BeTe in F-43m by DFT (r2SCAN) -> calculated band gap Eg 2.38 eV; vs experiment: band gap = 2.7 eV (zincblende)
zinc-blende GaP in F-43m, start: r²SCAN by GW (G0W0@r²SCAN) -> calculated band gap Eg 2.42 eV; vs experiment: band gap = 2.3 eV (zinc-blende, indirect)
MgZn2O3 in R3m by an optimally tuned hybrid with spin-orbit coupling -> calculated band gap Eg 4.30 eV; vs experiment: MgZn2O3 (alloy, P63mc): band gap = 3.99 eV (film, optical transmission)
Ga4As3P in P-43m, start: r²SCAN by GW (G0W0@r²SCAN) -> calculated band gap Eg 1.80 eV; vs experiment: Ga4As3P (alloy, F-43m): band gap = 1.72 eV (film, photoluminescence)